Calculated properties

| formula | space group | system | experiment | method | remark | result |
|---|---|---|---|---|---|---|
| L12 ZnPt3 | Pm-3m | on the lattice of MnPt3 | - | PBEsol | without LO-TO splitting | highest Γ-point phonon frequency 200 cm-1 |
| AuSiAs | R3m | - | - | PBEsol | doubtful | static dielectric constant κ 14 |
| BaIr | R-3m | - | - | PBEsol | - | electronic DOS in a window of about ±0.2 eV centered on the Fermi energy 1.196 states/eV per atom; avg. Fermi velocity vF 2.820 10⁵ m/s; largest atomic spin magnetic moment 0.111 Bohr magnetons |
| Mg3HgS4 | P-43m | - | - | MS0 | - | volume 23 Å³/atom |
| SnTe | R-3m | (0001) plane strained biaxially by +0.75% | - | optPBE-vdW | - | lowest optical phonon frequency at Γ (imaginary shown as negative) 40.01 cm-1 |
| K2WO4 | Fd-3m | - | K2WO4 (C2/m): volume = 18.36 Å³/atom (diffraction) | LDA | - | volume 16 Å³/atom |
| MoAs2 | C2/m | at 20 GPa | - | PBEsol | - | electronic DOS in a window of about ±0.2 eV centered on the Fermi energy 0.280 states/eV per atom; isotropic shear modulus μ (Hill approximation) 121.9 GPa; VRH Young's modulus 313.5 GPa; Poisson's ratio νH in the Hill approximation 0.286; polycrystalline longitudinal elastic wave velocity vl 6.696 km s⁻¹; transverse wave speed cT in a polycrystalline solid 3.665 km s⁻¹ |
| CaMgO2 | P4/nmm | - | - | AM05 | - | volume 13 Å³/atom |
| Nb2CrFe | Fm-3m | - | - | HSE06 | - | lowest optical phonon frequency at Γ (imaginary shown as negative) 233.1 cm-1 |
| CoSb3 skutterudite | - | at 1 GPa | CoSb3 (skutterudite, Im-3) at ambient pressure: band gap = 0.2 eV (approximate) | r2SCAN | - | calculated band gap 0.5 eV |
| BaTiPb2O6 | P4mm | - | - | HSE06 | without LO-TO splitting | highest Γ-point phonon frequency 832 cm-1 |
| GaAl2P2N | Imm2 | - | - | PBEsol | - | E_form -0.5 eV per atom |